First-principles data

Formula	Symmetry	System	Theory	Remark	Result	measured
ordered Hg0.25Mg0.75S0.75Te0.25	No. 160	-	HSE06	doubtful: it includes the strain energy of another functional's geometry	enthalpy of formation -1.12 eV atom⁻¹	-
Au1 Ir2 Lu2 Mg3 Y1	No. 38	-	PET-OMat-S (machine-learned potential)	-	enthalpy of formation -0.70 eV atom⁻¹	-
KLaSn2O6	I-42m	+2% biaxial strain in the (001) plane, other dimensions held	PBEsol	-	strain energy per atom 10.14 meV/atom; mean in-plane stress σ_∥ (positive = tensile) 6.194 GPa	-
wurtzite-derived Mg2PN3	-	+1.2% uniaxial strain along [010]	HSE06+BSE	-	ground-state direct-exciton binding energy 0.611 eV; index of refraction n at a wavelength of 589 nm accounting for electron-hole attraction 2.111	-
C2H4N4	No. 14	-	HSEsol	-	theoretical lowest direct band-gap energy E_dir 6.079 eV; directionally averaged hole effective mass (harmonic mean) 4.660 m0	-
zinc metavanadate (ZnV2O6)	No. 5	-	HSE06	-	theoretical lowest direct band-gap energy E_dir 4.121 eV; median energy of optical excitations 7.210 eV	ZnV2O6 (C2/m): smallest direct gap 2.6 eV (powder, diffuse reflectance)
Au1 In1 Mg2 S4	No. 121	+1% biaxial strain in the (001) plane	HSE06	-	lattice parameter a 5.825 Å; lattice constant c 11.06 Å; density 4.324 g/cm^3; mean NN distance 2.468 Å; shortest In nearest-neighbour distance 2.470 Å; longest center-to-vertex distance in the In coordination polyhedron 2.470 Å	-
Ir1 Ta4 Zn3	No. 47	-	PBEsol	-	atomic volume 15.5 Å^3/atom	-